According to LDA, Eu (space group Im-3m) has a volume of 34.7 Å^3/atom.
According to r²SCAN+rVV10, rocksalt NbC has a volume of 11.2 Å^3/atom. When it is measured, the volume is 11.16 Å³/atom (diffraction).
At the r²SCAN0 level, 2-MnP4 (space group P-1) shows a volume of 14.2 Å^3/atom. Experimentally, MnP4 (P-1) has a volume of 14.61 Å³/atom (diffraction).
According to optB88-vdW, cubic BSb has a volume of 18.4 Å^3/atom.
According to B3LYP, Nb2C (space group Pnma) has a volume of 14.3 Å^3/atom.
According to PBEsol, skutterudite CoAs3 has a volume of 16.9 Å^3/atom. Experiment gives CoAs3 (Im-3) a volume of 17.20 Å³/atom (diffraction).
According to r2SCAN, orthorhombic NiSi (space group Pnma) has a volume of 11.9 Å^3/atom. Experiment gives it a volume of 12.10 Å³/atom (diffraction).
According to r²SCAN+rVV10, cubic perovskite KNbO3 has a volume of 12.7 Å^3/atom. When KNbO3 (P4mm) is measured, the volume is 12.98 Å³/atom (diffraction).